formula; symmetry; system; experimental value; method; V/N [Å³/atom]
zirconium nitride; P63/mmc; initial space group P63/mmc; ZrN (Fm-3m): volume = 11.99 Å³/atom (diffraction); PBEsol; 11.8
YScGa4N6; Cm; (100) in-plane biaxial strain of -1.6%; -; PBEsol; 12.5
GaAl2N3; P63mc; -; -; PBE; 11.0
Hf4ZrC4O; R3m; -0.8% [1-100] uniaxial strain; -; PBE; 12.5
β-silicon nitride; -; initialized in the P63 phase; volume = 10.39 Å³/atom (150 K, diffraction); PBE+D3; 10.5
Y2AlN3; R3; -; -; PBEsol; 14.8
TaHfW2N4; Pmm2; Pmm2 order with 44% unlike pairs; -; LDA; 10.3
rocksalt sodium bromide; -; -; volume = 26.64 Å³/atom (diffraction); SCAN; 25.7
CaMgTa2N4; I-4m2; -2.25% biaxial strain in the (001) plane; -; PET-OMat-S (machine-learned potential); 10.8
ordered Si0.5Ge0.5; P21; -; -; Tersoff (force field); 21.3
niobium phosphide; I41md; (100) in-plane biaxial strain of +1.5%; -; PBE; 16.3
LaY; P-6m2; (0001) in-plane biaxial strain of +1.2%; -; PBEsol; 33.3